Simulation summary

PET-OMAD-S (machine-learned potential) predicts that YSc₃Al₄N₈ (Cm, monoclinic) has a ΔEf of -1.55 eV per atom. optB86b-vdW gives SrMg2Cu2Sn2 (R-3m) (remark: doubtful: it includes the strain energy of another functional's geometry) a ΔEf of -0.32 eV per atom. DFT (r2SCAN) gives a Hg-for-Ga substitution (site 1 of 3) in InGa₃Al₂N₆ (P3m1, trigonal) (sublattice concentration 1/12) a length of lattice vector a of 3.226 Å, a lattice constant c of 15.88 Å, a doped-site bond distance d_avg, averaged over the 4 nearest neighbours of 2.212 Å and a change in average atomic volume of 1.604 %. PET-OMat-S (machine-learned potential) gives ordered CuSnAs₀.₅PSb₀.₅ (C2, monoclinic) a ΔEf of 0.00 eV per atom. DFT (r2SCAN) gives Li substituting for Au in Ta2AuAl (Immm) (1 in 9) an electronic density of states near the Fermi level (within about 0.4 eV) of 0.551 states/eV per atom. DFT (r2SCAN) gives a neutral B self-interstitial in Ti₂B₃ (Cmcm, orthorhombic) (simulation box of 50 atoms) an electronic density of states near the Fermi level (within about 0.4 eV) of 0.288 states/eV per atom. DFT (PBEsol) predicts that LaScPd₁₀Ge₄ (C2/m, monoclinic) has a mean atomic volume of 16.7 Å3/atom. hybrid DFT (HSE06) predicts that an Au-for-Hg substitution (site 4 of 4) in Hg₄Zn₂Se₃Te₃ (Pm, monoclinic) (sublattice concentration 1/8) has a calculated energy of the lowest unoccupied state relative to the highest occupied state of 0.000 eV. DFT (PBEsol) gives IrRhPd (P3̄m1, trigonal) an electronic density of states near the Fermi level (within about 0.2 eV) of 1.273 states/eV per atom. PET-OMAD-S (machine-learned potential) gives a Sc-for-Zr substitution in ZrMoSi₄C₆ (Pmm2, orthorhombic) (sublattice concentration 1/4) a ΔE_sub of -0.07 eV. DFT (r2SCAN) gives Sc₃Ag₃Te₄Se₂ (C2/m, monoclinic) a polycrystalline transverse sound velocity of 1.817 km s⁻¹ and a θD from the mean sound velocity of 207.8 K. r2SCAN-L predicts that Ni substituting for Hf in rock-salt HfN (Fm-3m) (1 in 16) (remark: doubtful: it includes the strain energy of another functional's geometry) has a ΔE_sub of 2.77 eV. DFT (r2SCAN) gives a neutral Mo-on-Ge antisite (site 3 of 3) in ordered MoGe₀.₇₅Si₁.₂₅ (P4mm, tetragonal) (simulation box of 48 atoms) a mean outward displacement of first-shell atoms from the defect site of 0.011 Å and a largest displacement of a host atom of 0.041 Å. DFT (r2SCAN) predicts that ordered CsLiSe₀.₇₅S₀.₂₅ (Cm, monoclinic) has a mean atomic volume of 38.2 Å3/atom. WC predicts that a MnRhTe(110) slab (F4̄3m, cubic) (10.7 Å thick) (remark: doubtful: it includes the strain energy of another functional's geometry) has a surface energy of 1.14 J m⁻². OFR2 gives a neutral Ge monovacancy (12-fold site) in Sc₁₀Ge₄N₃ (I4/mmm, tetragonal) (simulation box of 34 atoms) an electronic density of states near the Fermi level (within about 0.4 eV) of 0.689 states/eV per atom. DFT (r2SCAN) gives a TaNi₅(100) slab (C2/m, monoclinic) (11.4 Å thick) a mean NN distance of 2.473 Å, a slab thickness between the outermost nuclei of 10.03 Å and a minimum nearest-neighbour distance of 2.455 Å. mBEEF predicts that a neutral Ni-on-Ta antisite in TaNi₇ (Fm3̄m, cubic) (Ta-rich case, periodic cell with 32 atoms) (remark: doubtful: it includes the strain energy of another functional's geometry) has a ΔEf of 1.22 eV. DFT (PBEsol) predicts that a (10-10) film of LiLaAg2P2 (about 15 Å thick (on the ordered crystal's own axes), with In for the outermost Ag) has a vacuum work function of 4.56 eV. DFT (PBEsol) predicts that ZrTa₂Ir₂Ga₂ (R3̄m, rhombohedral) (remark: without LO-TO splitting) has a highest Γ-point phonon frequency of 229 cm⁻¹. DFT (LDA) gives an Ag-for-Rh substitution in Sc₃Rh₂In₃ (P6̄2m, hexagonal) (sublattice concentration 1/6) (remark: doubtful: it includes the strain energy of another functional's geometry) a ΔE_sub of 0.96 eV. DFT (PBEsol) predicts that an As-for-P substitution (site 3 of 4) in ordered In₀.₇₅Ga₀.₂₅P (Pm, monoclinic) (sublattice concentration 1/16) has a calculated largest spacing between adjacent energy levels near the Fermi level of 0.548 eV and a calculated energy of the lowest unoccupied state relative to the highest occupied state of 0.548 eV. As measured, In0.75Ga0.25P (P63mc) has a band gap of 1.6 eV (nanostructure, 10 K, photoluminescence assigned to band-to-band emission). r2SCAN+rVV10 predicts that a neutral Ta-on-Fe antisite in TiTaFeCo (F4̄3m, cubic) (simulation box of 32 atoms) (remark: doubtful) has a net spin magnetic moment per cell of 12.74 Bohr magnetons. hybrid DFT (HSE06) gives CuAgO₂ (I4₁22, tetragonal) a calculated band gap of 0.00 eV.